TiSe2 (space group R-3m) was studied in DFT-LDA, where its mean density of states in a window of roughly ±0.2 eV centred on E_F equals 0.331 states/eV per atom and its ⟨v_F⟩ equals 4.481 10⁵ m/s. Within WC, WHf3S4Se4 (space group Cm) (Cm-type order, 33% pairs of dissimilar atoms) (remark: doubtful: it includes the strain energy of another functional's geometry) is found to have an enthalpy of formation of -1.28 eV per atom. Cs2SnCl5Br (space group I4mm) was studied in r2SCAN meta-GGA, where its Hill shear modulus equals 6.60 GPa, its Hill Young's modulus E_H equals 16.71 GPa, its elastic stiffness constant C11 equals 21.53 GPa, its elastic stiffness constant C12 equals 5.59 GPa and its elastic stiffness constant C13 equals 8.74 GPa. MoWO6 (space group P4mm) (-3% biaxial strain in the (001) plane, other dimensions held) was studied in PET-MAD-S 1.6 (machine-learned potential), where its lowest optical-branch frequency at the BZ center (negative for an imaginary mode) equals -174.7 cm^-1. Ir5Pt3Ni2 (space group Cm) (Cm-type order, 52% pairs of dissimilar atoms) was studied in DFT (PBEsol), where its mean density of states in a window of roughly ±0.2 eV centred on E_F equals 1.360 states/eV per atom, its spin polarization near E_F equals -8.83 % and its maximum local spin moment equals 0.294 μB. Zr2Ru3Ni (space group R-3m) was studied in r2SCAN meta-GGA, where its crystallographic density D_x equals 9.598 g cm⁻³, its avg. NN distance r_NN equals 2.675 Å, its lattice parameter along the a axis equals 5.152 Å, its c-axis lattice parameter equals 12.29 Å and its mean Ru-site bond distance (CN = 6) equals 2.561 Å. Within PBEsol+DMFT, YCr2AlO6 (space group R3) (R3-type order, 62% pairs of dissimilar atoms) (remark: not the ground state) is found to have a long-time d-shell moment in the paramagnet (maximum over sites) of 2.928 μB and a largest instantaneous d-shell magnetic moment of 3.068 μB. 21H-SiC (under biaxial strain of +1.5% in the (0001) plane) was studied in DFT (PBEsol), where its volume per atom equals 10.6 Å3/atom. Experimentally, unstrained SiC (R3m) has a volume of 10.33 Å³/atom (diffraction). Ru4IrRhSi2 (space group P-4m2) was studied in PET-OMat-S (machine-learned potential), where its lowest optical-branch frequency at the BZ center (negative for an imaginary mode) equals -168.8 cm^-1. Ag5Sn (space group Amm2) was studied in optB86b-vdW, where its mean density of states in a window of roughly ±0.2 eV centred on E_F equals 0.286 states/eV per atom. CdGeTeO6 (space group P312) was studied in GW (G0W0 from HSE06), where its computed band gap equals 4.87 eV. ScCu2O4 (space group I4_1/a) was studied in DFT (PBEsol), where its enthalpy of formation equals -1.66 eV per atom.